Simulation summary

When Cd3S2Te in Cm (biaxially strained by +1.5% in the (001) plane) is calculated with r2SCAN meta-GGA, the calculated electronic band gap is 0.92 eV.

When BaSrZrTiO6 in F-43m (+3% uniaxial strain along [001]) is calculated with HSE06 hybrid DFT, the calculated lowest direct band-gap energy E_dir is 3.767 eV.

We ran GGA-PBEsol on Si8C2SnGe5 in Fmm2 (+2.25% shear strain between [100] and [010]) and found that its N(E) within ~0.4 eV of EF is 0.169 states/eV per atom, its energy relative to the unstrained structure is 1.153 meV/atom and its shear stress τ is 0.873 GPa.

When Al3Zr2Hf2 in P6/mmm (biaxially strained by -1% in the (0001) plane) is calculated with N12-SX, the N(E) within ~0.2 eV of EF is 0.302 states/eV per atom.

When GaVMgO4 in Imma is calculated with LDA+U, the calculated electronic band gap is 0.00 eV.

When VCo4Ge in Pmc2_1 is calculated with GGA-PBEsol, the ρ is 9.138 g/cc, the mean nearest-neighbour distance is 2.366 Å, the a-axis length is 3.642 Å, the b-axis length is 7.297 Å, the lattice constant c is 4.913 Å and the average distance from the V site to its 10 nearest neighbors is 2.435 Å.

We ran vdW-DF2 on CdI2-type silicon disulfide (sheared by +6.75% between the [0001] and [11-20] axes) (remark: doubtful) and found that its electron band mass is 0.42 m_0.

When ordered YSi1.25Ge0.75 in C2 is calculated with GGA-PBEsol, the mean atomic volume is 19.6 Å³/atom.

We ran r2SCAN meta-GGA on PtMo3B4 in Pmmm (+0.5% [100] uniaxial strain) and found that its longest Pt–neighbour distance in the first coordination sphere is 2.364 Å and its mean lateral strain ε_lat is -0.186 %.

We ran GGA-PBEsol on CdZn5SiO8 in Immm and found that its lowest photon energy hν with α ≥ 10 μm⁻¹ is 3.217 eV, its reflectivity R(λ = 589 nm) is 15.88 %, its index of refraction at 589 nm is 2.324, its k (589 nm) is 0.028, its index of refraction at 193 nm is 2.062 and its k (193 nm) is 0.655.

When AlSrB2O6 in R-3 is calculated with DFT-LDA, the mean atomic volume is 10.4 Å³/atom.

We ran r2SCAN meta-GGA on NaCl-type neptunium antimonide and found that its calculated electronic band gap is 0.00 eV.

We ran rMS-RPBEl on InNi2Co in I-4m2 and found that its calculated electronic band gap is 0.00 eV.

When C5H5NO3S in P2_1/c (1.5 GPa) is calculated with r2SCAN+D3(BJ), the mean atomic volume is 8.9 Å³/atom. Experimentally, C5H5NO3S (P21/c) at ambient pressure has a volume of 10.26 Å³/atom (298 K, diffraction).

When CdGaAsSe in R3m is calculated with GGA-PBEsol, the mean atomic volume is 25.2 Å³/atom.

When Hg3BeS4 in P-43m (biaxially strained by -1.2% in the (001) plane) is calculated with PET-OMat-S (machine-learned potential), the energy relative to the unstrained structure is 1.362 meV/atom and the half-trace of the in-plane stress tensor (compression negative) is -0.781 GPa.

We ran rev-vdW-DF2 on ScTlRb2Cl6 in P4/mmm and found that its mean atomic volume is 32.9 Å³/atom.

We ran PET-MAD-S 1.6 (machine-learned potential) on Ga2Y2Se in R-3m and found that its elastic stiffness coefficient c44 is 52.29 GPa, its Poisson's ratio (Voigt–Reuss–Hill average) is 0.230, its polycrystalline P-wave velocity is 4.799 km/s, its transverse sound velocity vt of the polycrystalline aggregate is 2.842 km/s and its Debye temperature from elastic constants is 332.6 K.

We ran HSE06 hybrid DFT on IrFe5 in Amm2 (remark: doubtful) and found that its net magnetization is 2.48 Bohr magnetons per atom.

We ran GGA-PBEsol on NiCu6Zn in P4/mmm (-1.5% biaxial strain in the (001) plane) and found that its N(E) within ~0.2 eV of EF is 0.368 states/eV per atom, its energy relative to the unstrained structure is 2.754 meV/atom and its half-trace of the in-plane stress tensor (compression negative) is -2.634 GPa.

We ran r2SCAN meta-GGA on Ti3Fe4Si in Im-3m (10 GPa) and found that its a-axis length is 5.684 Å, its ρ is 7.147 g/cc, its mean nearest-neighbour distance is 2.461 Å, its minimum first-shell distance around Ti is 2.461 Å, its longest Ti–neighbour distance in the first coordination sphere is 2.461 Å and its dilatation ΔV/V is -4.036 %.

When CaCrRh2 in P4/mmm (at 3 GPa) is calculated with DFT-LDA (remark: doubtful), the mean atomic volume is 14.8 Å³/atom.

When ordered GaTe0.625Se0.375 in Pm (Pm ordering, 19% unlike pairs) is calculated with DFT-LDA, the calculated lowest direct band-gap energy E_dir is 0.374 eV.

When Zr4GaSiC2 in P-6m2 is calculated with r2SCAN-L, the formation energy per atom is -0.82 eV per atom.

We ran vdW-DF-C09 on Pt2Se3 in R-3m and found that its N(E) within ~0.2 eV of EF is 0.265 states/eV per atom.

When lead(II) sulfide in Amm2 is calculated with r2SCAN+rVV10, the median of the energy distribution of optical transitions is 3.396 eV.

We ran r2SCAN+D3(BJ) on B2 cadmium oxide (6 GPa) and found that its N(E) within ~0.2 eV of EF is 0.219 states/eV per atom and its mean Fermi velocity ⟨vF⟩ is 1.553 10⁵ m/s.

When GaZnTi2 in P4/mmm (biaxially strained by +2.4% in the (001) plane) is calculated with PBEsol+DMFT, the calculated electronic band gap is 0.00 eV.

When In3Al3P2As3Sb in Pmm2 is calculated with OFR2, the formation energy per atom is -0.38 eV per atom.

We ran PET-OMat-S (machine-learned potential) on ordered InP0.25Sb0.75 in R3m (-2.25% [0001] uniaxial strain) and found that its mean atomic volume is 33.5 Å³/atom.

When FeMgLiO3 in Imm2 (uniaxial [001] strain of +1.5%, laterally clamped) is calculated with LDA+U, the net magnetization is 0.00 Bohr magnetons per atom.

We ran HSE06 hybrid DFT on orthorhombic perovskite SZO in Pnma (biaxially strained by +3% in the (100) plane) and found that its electron band mass is 0.60 m_0.